Calculated properties

[PET-MAD-S 1.6 (machine-learned potential)] lead rhenium oxide PbRe2O6 (space group R-3m), uniaxial strain ∥ [0001]: +2.4%: mean atomic volume = 13.2 Å³/atom
[SevenNet-l3i5 (machine-learned potential)] cadmium magnesium selenide Cd5MgSe6 (space group P-3m1): mean atomic volume = 23.3 Å³/atom
[PBEsol] aluminum gallium nitride AlGaN2 (space group P4/mmm): mean atomic volume = 8.9 Å³/atom
[MACE-MPA-0 (machine-learned potential)] orthorhombic potassium tetrathioantimonate, biaxial ε_∥ = +2%, (001) plane: mean atomic volume = 32.3 Å³/atom [experiment: unstrained K3SbS4 (Cmc21): volume = 29.12 Å³/atom (diffraction)]
[PBE+D3] zinc-blende GaSb (space group F-43m), -0.8% uniaxial strain along [001]: mean atomic volume = 29.3 Å³/atom
[GFN1-xTB (tight binding)] Ga7AlP3As5 (space group Cm), biaxial ε_∥ = -1.6%, (001) plane: mean atomic volume = 22.7 Å³/atom
[PET-OMat-S (machine-learned potential)] hafnium titanium vanadium oxide HfTiV2O8 (space group Cmm2), biaxial ε_∥ = +2%, (010) plane: mean atomic volume = 11.4 Å³/atom
[PBE] BaCaLuAsO6 (space group P42/mmc), +1% biaxial strain in the (001) plane: mean atomic volume = 13.3 Å³/atom
[MACE-MPA-0+D3(BJ) (machine-learned potential)] WS2 (space group P63/mmc): mean atomic volume = 17.9 Å³/atom [experiment: volume = 17.68 Å³/atom (diffraction)]
[PET-OMat-S+D3(BJ) (machine-learned potential)] WMoS2Te2 (space group P3m1), biaxial ε_∥ = +4.5%, (0001) plane: mean atomic volume = 21.9 Å³/atom
[PBE] indium gallium phosphide InGa2P3 (space group R3), under 3 GPa pressure: mean atomic volume = 21.7 Å³/atom
[RPBE] magnesium cadmium selenide MgCdSe2 (space group P3m1): mean atomic volume = 29.4 Å³/atom
[PBEsol] MgCd2ZnSe4 (space group Amm2): mean atomic volume = 26.1 Å³/atom
[PBE+D3(BJ)] Sn2Pt2S7Se (space group P3m1): mean atomic volume = 20.4 Å³/atom
[PET-MAD-S 1.6 (machine-learned potential)] β-tin Si (space group I41/amd): mean atomic volume = 15.2 Å³/atom [experiment: Si (Fd-3m): volume = 20.02 Å³/atom (298 K, diffraction)]
[PBE] Fe8Co5Ni3 (space group P2/m): mean atomic volume = 11.5 Å³/atom
[r²SCAN] indium gallium aluminum nitride In2Ga3Al3N8 (space group Pm), ordered, space group Pm, 60% unlike pairs: mean atomic volume = 12.0 Å³/atom
[PBEsol] lithium silver bismuth oxide LiAgBi2O6 (space group R32): mean atomic volume = 13.0 Å³/atom
[PBE] K2NiF4-type SRO214, uniaxial strain ∥ [100]: -2%: mean atomic volume = 13.8 Å³/atom [experiment: unstrained Sr2RuO4 (I4/mmm): volume = 13.64 Å³/atom (diffraction)]
[PET-MAD-S 1.6+D3(BJ) (machine-learned potential)] W2S3Te (space group P-3m1), ordered, space group P3m1, 5% unlike pairs: mean atomic volume = 19.6 Å³/atom
[vdW-DF-cx] GaLuO3 (space group Cm) (remark: doubtful: the cells may differ in a second way, such as a distortion that only some of them made, so their differences needn't come from the stated change): mean atomic volume = 11.6 Å³/atom
[PET-OMat-S (machine-learned potential)] CoPd3GeSi3 (space group Pm): mean atomic volume = 14.6 Å³/atom
[PW91] ScAg2 (space group I4/mmm): mean atomic volume = 18.8 Å³/atom
[PBEsol] In2Ga2NAs3 (space group Pm), biaxial ε_∥ = +1%, (100) plane: mean atomic volume = 22.1 Å³/atom
[PBE] wurtzite gallium(III) phosphide (space group P6_3mc): mean atomic volume = 20.9 Å³/atom [experiment: GaP (F-43m): volume = 20.24 Å³/atom (diffraction)]
[r²SCAN] HfTi2 (space group C2/m), -1.2% uniaxial strain along [001]: mean atomic volume = 18.9 Å³/atom
[rev-vdW-DF2] GeSc4Te7 (space group P-3m1): mean atomic volume = 29.2 Å³/atom
[PBE] Cs (caesium) (space group Im-3m): mean atomic volume = 116.7 Å³/atom [experiment: volume = 111.66 Å³/atom (78 K, diffraction)]
[PBE+D3(BJ)] niobium tungsten selenide NbW3Se8 (space group Pmm2): mean atomic volume = 20.1 Å³/atom
[PBEsol] Rh2CdSn (space group Fm-3m), at 2.5 GPa: mean atomic volume = 15.9 Å³/atom
[PBEsol] intermetallic NaBaBi (space group P-62m), biaxial ε_∥ = +2.25%, (0001) plane: mean atomic volume = 37.1 Å³/atom [experiment: unstrained NaBaBi (P-62m): volume = 36.16 Å³/atom (diffraction)]
[SevenNet-l3i5+D3(BJ) (machine-learned potential)] Ba3HfTi2O9 (space group P4mm), -2.4% biaxial strain in the (001) plane: mean atomic volume = 13.3 Å³/atom